r2SCAN+D3(BJ) predicts that monoclinic C18H10Br2N2O4 [P2_1/c] (under 2 GPa) (remark: doubtful: the cell's symmetry or starting geometry may have kept it from a lower structure; without LO-TO splitting) has a highest zone-center phonon frequency of 3253 cm⁻¹. LDA gives NiFe [Pm-3m] a net magnetic moment of 1.7 μB per atom. Measurements on NiFe (alloy, Fm-3m) find a saturation moment per atom of 1.64 μB (magnetic induction). MACE-MPA-0 (machine-learned potential) gives AgVI4 [C2] a volume of 45 Å³ per atom. r2SCAN predicts that Ga4NP2As [P3m1] has a formation energy of -0.3 eV per atom. PBEsol predicts that rhombohedral CaO6Pb2Ru [R-3] (R-3 chemical order, 50% hetero-pairs) has a volume of 14 Å³ per atom. PBEsol predicts that monoclinic O9Pb3Ti2Zr [Pm] (uniaxial strain ∥ [001]: +0.8%) has an energy relative to the unstrained cell of 0.345 meV/atom and a uniaxial stress, positive in tension of 1.185 GPa. r2SCAN+D3(BJ) predicts that Hg2Zn3SSe4 [R3m] (remark: doubtful: it includes the strain energy of another functional's geometry) has a formation energy of -0.6 eV per atom. r2SCAN+D3(BJ) predicts that triclinic AlCl7Se [P1] has a calculated smallest direct gap of 3.213 eV. LDA predicts that zinc-blende SiGe [F-43m] has a calculated smallest direct gap of 1.678 eV. PET-MAD-S 1.6 (machine-learned potential) predicts that cubic BaNbO3 (biaxial ε∥ = -0.5%, (111) plane) has a volume of 14 Å³ per atom. Measurements on unstrained BaNbO3 (Pm-3m) find a volume of 13.18 Å³/atom (diffraction). PBEsol gives CaAg2 [P6/mmm] a lowest optical phonon at the zone centre (negative if imaginary) of 60.90 cm⁻¹. SevenNet-0 (machine-learned potential) gives monoclinic CKN5O2 [Cc] a volume of 16 Å³ per atom. HSE06 predicts that monoclinic Ga5Ir2 [C2/c] has a calculated band gap of 0.0 eV. MACE-MPA-0 (machine-learned potential) gives SrSnHf2O6 [R3] a volume of 16 Å³ per atom. Stillinger-Weber (force field) gives trigonal CdSe2Zn [P3m1] (biaxial ε∥ = -2.4%, (0001) plane) a volume of 24 Å³ per atom. MACE-MPA-0 (machine-learned potential) predicts that trigonal Co4NiRh [P3m1] has a bulk modulus of 203 GPa. HSE06 gives orthorhombic Mn3NP [Cmcm] a density of states within about 0.2 eV of the Fermi level of 0.184 states/eV per atom, a spin polarisation near the Fermi level of 93.07 % and a largest spin moment on one atom of 4.184 μB. HSE06+D3 predicts that cubic C4H12Br4FeP [F-43m] has a volume of 16 Å³ per atom. LDA gives orthorhombic BaP2Ti [Cmcm] (remark: doubtful: it includes the strain energy of another functional's geometry) a formation energy of -1.0 eV per atom. SevenNet-0 (machine-learned potential) gives orthorhombic CaH5Ti [Imma] (remark: doubtful: it relaxed to a cell whose proportions differ from the given one's by over 8%) a volume of 11 Å³ per atom. DSH gives orthorhombic C6H6N2O2 [Pna2_1] (under 2 GPa) a calculated band gap of 5.3 eV. revTPSS predicts that SiC [P3m1] (-2% biaxial strain in the (11-20) plane) has a mean electron effective mass of 0.34 electron masses. Experiment gives unstrained SiC (alpha, wurtzite, P63mc) an electron mass of 0.6 m_e (300 K). r2SCAN predicts that V2Au3 [I4/mmm] (on the lattice of Nb2Au3) has a mean distance to the nearest neighbour of 2.813 Å and a mean distance from the V site to its 12 nearest neighbours of 2.856 Å. PBEsol gives Ni5CuSb2 [R-3m] (R-3m order with 100% unlike pairs) a volume of 13 Å³ per atom. r2SCAN predicts that YbIn2O4 [C2/m] (+1.5% shear strain between [0001] and [1-100]) has a mean electron effective mass of 0.26 electron masses. r2SCAN+D3(BJ) gives trigonal AlGa7Se6Te2 [P3m1] (uniaxial strain ∥ [1-100]: +2%) a lattice constant a of 3.890 Å, a lattice constant c of 32.41 Å, a density of 4.925 g/cm³, a mean distance to the nearest neighbour of 2.476 Å, a shortest distance from Te to its first shell of neighbours of 2.605 Å and a longest distance from Te to its first shell of neighbours of 2.614 Å. PET-OMat-S (machine-learned potential) gives tetragonal Ca2CsKP2 [P4mm] a bulk modulus of 22 GPa. r2SCAN+D3(BJ) predicts that AgS2TaO7 [Cmcm] (-0.8% biaxial strain in the (100) plane) has a calculated smallest direct gap of 2.516 eV. rSCAN gives monoclinic C4Nb2TaTi [P2/m] a density of states within about 0.2 eV of the Fermi level of 0.325 states/eV per atom. HSE06 predicts that monoclinic Ag2Se3Si [P2_1/c] has a calculated band gap of 1.7 eV. r2SCAN gives orthorhombic CoGa2Ti [Cmcm] (fixed ZrCoGa2 cell) a bulk modulus of 96 GPa. PET-MAD-S 1.6 (machine-learned potential) gives orthorhombic BiCu6SbSe8 [Amm2] (biaxial ε∥ = +2.4%, (001) plane) an energy relative to the unstrained cell of 3.505 meV/atom and a mean in-plane stress, positive in tension of 0.988 GPa.